PtAgMg2 (space group Fm-3m, No. 225) (under an applied pressure of 8 GPa) was studied in PBEsol (remark: doubtful), where its mean Fermi velocity equals 10.66 10⁵ m/s.

Within PBEsol, CuAlSn2O6 (space group R3) is found to have a volume of 10.9 Å³/atom.

Within PBEsol, TlCsF3 (space group Fm-3m, No. 225) is found to have a volume of 21.6 Å³/atom.

Within PET-MAD-S 1.6 (machine-learned potential), In2Li2RbCs3F12 (space group R3m, No. 160) is found to have a formation energy of -3.03 eV/atom.

Cu3NiCo2 (space group P-3m1, No. 164) was studied in PBE, where its net magnetic moment equals 0.64 μB/atom.

simple cubic arsenic was studied in optB88-vdW, where its volume equals 21.6 Å³/atom. Experiment gives As (R-3m) a volume of 21.53 Å³/atom (diffraction).

Within MACE-MPA-0 (machine-learned potential), ZnZrSi (space group P-62m, No. 189) is found to have a shear modulus (Hill average) of 58.20 GPa, a Young's modulus (Hill average) of 149.6 GPa, an elastic constant C11 of 167.6 GPa, an elastic constant C12 of 87.11 GPa, an elastic constant C13 of 82.89 GPa and an elastic constant C33 of 205.8 GPa.

Hf2CaSnO6 (space group Amm2, No. 38) was studied in LDA, where its lowest optical phonon at the zone centre (negative if imaginary) equals -89.91 cm⁻¹.